Computed values

We ran r2SCAN on BiAuTeSe (space group #160) and found that its formation energy from the elements is -0.10 eV/atom.
We ran BLYP on cubic titanium dioxide (space group #225) and found that its average volume per atom is 9.7 Å³/atom. Measurements on TiO2 (P42/mnm) find a volume of 10.41 Å³/atom (diffraction).